How well do first-principles methods describe C7H9N (C2/c)?

Volume. In the lab it is 9.41 Å³/atom (150 K, diffraction). Calculations give 8.62 Å³/atom with r2SCAN+rVV10 and 8.84 Å³/atom with PET-MAD-S 1.6+D3(BJ) (machine-learned potential).